* (11-22)-oriented CuGeLu surface (No. 187): DFT-r2SCAN specific surface energy 1.34 J m-2
* NiNb2O4(SO3)2 (P-1): r2SCAN+U net magnetic moment μ 0.00 μB/atom
* BaLaCuSe3 (Pnma): r2SCAN+rVV10 bulk elastic modulus 46 GPa
* ZnSc4N3 (P63/mmc): DFT-r2SCAN net magnetic moment μ 0.04 μB/atom
* (110)-oriented AgCuMgSiTe<sub>4</sub> surface (No. 82): r2SCAN+rVV10 (remark: perhaps lowered by a distortion) specific surface energy 0.60 J m-2
* Al2V4O9 (P-3c1): DFT-HSE06 calculated E<sub>g</sub>^dir 2.22 eV
* La3GaOS5 (Pnma): DFT-r2SCAN G 41 GPa, Young's modulus 105 GPa
* PSnSr (No. 129): DFT-r2SCAN calculated energy band gap 0.00 eV [observed: band gap 0 eV (a metal, no gap)]
* sphalerite zinc telluride, carriers: holes, per-atom: 0.1: DFT-r2SCAN superconducting critical temperature T<sub>c</sub> at a hole concentration of 0.1 per atom in r2SCAN 0.0 K, superconducting T<sub>c</sub> from an anisotropic r2SCAN calculation at a hole concentration of 0.1 per atom 0.0 K, r2SCAN λ<sub>ep</sub> at a hole doping of 0.1 h⁺/atom 0.27, logarithmic average phonon frequency ω<sub>log</sub> at 0.1 holes per atom in r2SCAN 9.2 meV
* (211)-oriented B<sub>3</sub>Ca<sub>4</sub>LiN<sub>6</sub> surface (No. 229): DFT-r2SCAN (remark: may be polar) specific surface energy 1.47 J m-2
* (10-13)-oriented CaSb<sub>2</sub>Zn<sub>2</sub> surface (No. 164): r2SCAN+rVV10 specific surface energy 0.63 J m-2
* (100)-oriented GeIn<sub>4</sub>S<sub>4</sub> surface (No. 205): DFT-r2SCAN specific surface energy 0.61 J m-2
* TiRu6P4 (P-6m2), (30-31) surface: DFT-r2SCAN specific surface energy 2.06 J m-2
* tetragonal thallium monosulfide (No. 140): HSE06 with spin-orbit coupling HSE06 VBM valley splitting 0.000 meV, Rashba contribution to the spin texture at the conduction band edge (HSE06) 0.00 %, Rashba contribution to the spin texture at the valence band edge (HSE06) 0.00 %
* RbAu3Cd5 (Cmcm): Meep, on r2SCAN wire-grid polarizer extinction ratio at 193 nm 0.4 dB, wire-grid polarizer transmittance at 193 nm 13 %
* (001)-oriented FMnPRa surface (No. 129), no spin: DFT-r2SCAN ionization potential (IP) 2.79 eV
* Mn<sub>2</sub>Ni<sub>9</sub>W (No. 123): DFT-r2SCAN G 106 GPa, Young's modulus 272 GPa
* Ag<sub>3</sub>HgI<sub>3</sub> (No. 12): r2SCAN+rVV10 calculated energy band gap 1.80 eV
* Ge<sub>2</sub>LiN<sub>3</sub> (No. 36): Boltzmann equation in the hybrid HSE06 κ<sub>L</sub>,max/κ<sub>L</sub>,min at 300 K (HSE06, BTE) 1.51, phonon thermal conductivity κ<sub>ph</sub> in the direction where it is lowest, from the Boltzmann equation with HSE06 at 300 K 37.64 W/m-K, average frequency-normalised phonon broadening at 300 K at the HSE06 level 0.5 %, direction-averaged lattice thermal conductivity κ<sub>lat</sub> at 300 K from the HSE06 phonon BTE 48.13 W/m-K
* Mn<sub>2</sub>SnO<sub>4</sub> (manganese orthostannate) (No. 95): r2SCAN+U D<sub>calc</sub> 5.52 g/cm³, E<sub>compound</sub> − E<sub>competing</sub> phases -23 meV/atom
* O<sub>12</sub>ReSc<sub>6</sub> (No. 148): Meep, on r2SCAN with the gap of HSE06 wire-grid polarizer extinction ratio at 248 nm 18.1 dB, wire-grid polarizer transmittance at 248 nm 54 %
* double perovskite barium manganese tungstate (No. 225): DFT-r2SCAN maximum on-site magnetic moment 4.18 Bohr magnetons, μ_0M_s 0.00 T, energy change from FM to the most stable non-FM ordering -16 meV per magnetic atom [observed: ordered moment 4.5 μB (for Mn, give or take 0.1, at 2 K, by neutron diffraction, on a powder)]
* (110)-oriented IrLa<sub>5</sub>S<sub>4</sub> surface (No. 139): DFT-r2SCAN specific surface energy 0.67 J m-2
* CaPd3Si2 (C2/m): isotropic Eliashberg theory in r2SCAN r2SCAN-based critical temperature within the isotropic Migdal–Eliashberg formalism 0.0 K
* ReTi<sub>2</sub> (No. 164): DFT-r2SCAN G 75 GPa, Young's modulus 199 GPa
* Hf<sub>2</sub>Si (dihafnium silicide) (No. 140): DFT-r2SCAN calculated energy band gap 0.00 eV
* Cu<sub>2</sub>GaInS<sub>3</sub>Se (No. 1): DFT-HSE06 calculated energy band gap 1.50 eV
* (100)-oriented AgF<sub>5</sub>Ni surface (No. 15): r2SCAN+U specific surface energy 0.38 J m-2
* CsO<sub>2</sub>Tb (No. 194): r2SCAN+rVV10 maximum acousto-optic figure of merit M<sub>2</sub> for longitudinal waves 1.58 10⁻¹⁵ s³/kg, max. Brillouin FOM (n⁷p²/ρv) 66.0 10⁻⁹ m² s/kg, pressure coefficient of the mean refractive index 3.87 10⁻³ per GPa, stress-optical constant C<sub>max</sub> 3.47 per TPa
* (010)-oriented AlIr<sub>3</sub>Sc<sub>2</sub> surface (No. 65): DFT-r2SCAN work function Φ 4.15 eV
* Au<sub>3</sub>Rb<sub>2</sub> (No. 71): r2SCAN+rVV10 ΔE<sub>f</sub> -0.30 eV atom⁻¹
* 1T-platinum ditelluride: r2SCAN+D4, with independent particles thin-film extinction coefficient (k) at λ = 248 nm 1.93, real part of the film's complex refractive index at 248 nm 1.68